compound  space group  system  method  remark  result  expt.
CoWP  Pnma  Re substituting for W, 1 in 8  r²SCAN  -  DOS within ~0.4 eV of EF 0.564 states/eV per atom  -
CaI6Mg2  -  atomically thin sheet  PBEsol  -  electron affinity χ 2.8 eV  -
AuCu2Ni  P2/m, No. 10  substitutional Li on the Au site, 25% Li-doped  LDA  -  DOS within ~0.4 eV of EF 0.588 states/eV per atom  -
GaAlPSb  P3m1  -  PBEsol  doubtful  stiffness matrix element C44 27.72 GPa; Poisson's ratio (Hill) 0.282; Vickers hardness (empirical model) 4.818 GPa; longitudinal acoustic velocity (polycrystalline average) 4.984 km s⁻¹; transverse acoustic velocity vT in polycrystalline form 2.748 km s⁻¹; Debye temperature (elastic) 313.9 K  -
Hf2TiVO8  Cmm2  -  PBE  -  largest local spin magnetic moment μ_spin 0.754 μB  -
Ni3Sn4  C2/m, No. 12  (001) facet, 5.0 Å slab  LDA  doubtful: it includes the strain energy of another functional's geometry  surface energy σ 1.3 J/m²  -
2H-WSe2  P63/mmc  Cl substituting for Se, under +4.5% of biaxial strain in the (0001) plane, 1 in 16  MACE-MPA-0+D3(BJ) (machine-learned potential)  -  substitution energy E_sub 0.0 eV  -
CGe4Si3Sn2  P3m1, No. 156  -  PBEsol  doubtful: it includes the strain energy of another functional's geometry  Sn2Si3C5–Sn2Si3Ge5 mixing energy (P3m1 endmembers as reference) 239.7 meV per atom  -
Ge3Pd4Si  R3, No. 146  -  PET-OMAD-S (machine-learned potential)  -  frequency of the highest optical mode at Γ in the computed cell 305.6 cm⁻¹; PdSi–PdGe mixing energy (P213 endmembers as reference) 4.159 meV per atom  -
In6SSe4Te  Cm, No. 8  -  LDA  doubtful: it includes the strain energy of another functional's geometry  ΔHf -0.5 eV per atom  -
Si2GeSn  P3m1  neutral Sn-on-Ge antisite, 36-atom cell  r²SCAN  -  DOS within ~0.4 eV of EF 0.043 states/eV per atom  -
CdI2-type Br2Fe  P-3m1, No. 164  atomically thin sheet, 2 ML  rev-vdW-DF2  -  DOS within ~0.2 eV of EF 0.941 states/eV per atom; spin polarisation in the vicinity of the Fermi level -100 %; largest local spin magnetic moment μ_spin 3.452 μB  -
C3TaTiW  P3m1, No. 156  (11-20) facet, 9.2 Å slab  PBEsol  -  surface energy σ 3.3 J/m²  -
CGe7  P3m1, No. 156  neutral Ge monovacancy (site 2 of 7), 32-atom simulation cell, Ge-rich chemical potentials  MACE-MPA-0 (machine-learned potential)  -  formation energy E_f 1.2 eV  -
IrMoO8Ru2  Pm, No. 6  -  r²SCAN  -  calculated bandgap energy 0.0 eV  -
beta-Ga2O3  C2/m  (100) surface, 17.9 Å film  PBEsol  -  surface energy σ 0.6 J/m²  -
AlO4Ta  I41md, No. 109  -  r²SCAN  -  V/N 10 Å³ per atom  AlO4Ta (C2/m): volume 11.73 Å³/atom (diffraction)
CaF2  Fm-3m  Se substituting for F, 1 in 16  LDA  doubtful: the cells may differ in a second way, such as a distortion that only some of them made, so their differences needn't come from the stated change  calculated largest gap near EF 4.355 eV; calculated energy gap between occupied and unoccupied states 0.000 eV  undoped CaF2 (Fm-3m): band gap 12.0 eV
wurtzite InP  -  (10-10) facet, 10.9 Å slab  PBE  -  electron affinity χ 4.2 eV  InP (F-43m): electron affinity 4.35 eV
KCl  Immm  neutral K vacancy, under -1% of biaxial strain in the (110) plane, 32-atom cell, Cl-rich  PBE  -  formation energy E_f 1.1 eV  -
HfMg  P-6m2  (11-20) surface, 4.6 Å film  PBE  -  calculated bandgap energy 0.0 eV  -
NbSSe  P63mc  -  PW91  -  DOS within ~0.2 eV of EF 0.910 states/eV per atom  -
Li2O6SbTa  R3, No. 146  substitutional Ti on the Ta site, substitution level 1/4  PBEsol  -  substitution energy E_sub 2.4 eV  -
Co2Fe3  R-3m, No. 166  (0001) facet, 12.3 Å slab  r²SCAN  -  calculated bandgap energy 0.0 eV  -
fluorite-type BaCl2  -  (110) facet, 7.7 Å slab  HSEsol  -  VBM depth below vacuum 6.9 eV  -
CdSSe2Zn2  Cm, No. 8  -  PBE  -  V/N 24 Å³ per atom  -
WMoS2Se2  P-6m2  -  PBE+D3(BJ)  -  lattice parameter a 3.213 Å; unit-cell parameter c 12.40 Å  -
Bi4BrCl3O4  Amm2, No. 38  neutral Bi self-interstitial, supercell of 24 atoms  LDA  -  M_tot per cell 0.999 μB; largest local spin magnetic moment μ_spin 0.501 μB  -
2H-CuO2Sc  -  (11-20) facet, 6.4 Å slab  PBEsol  -  surface energy σ 1.0 J/m²  -
GeSi7  Pm  neutral Si vacancy (site 3 of 7), 32-atom cell, Ge-rich  SevenNet-0 (machine-learned potential)  -  formation energy E_f 2.0 eV  -
AuHfTi3Zn  Cm, No. 8  -  PBEsol  -  average distance between Hf and its 12 nearest neighbours 2.944 Å; average distance between Ti and its 12 nearest neighbours 2.901 Å  -
Ni3Pd  Pmmm, No. 47  (110) facet, 4.1 Å slab  WC  -  net magnetization 0.6 μ_B/atom  -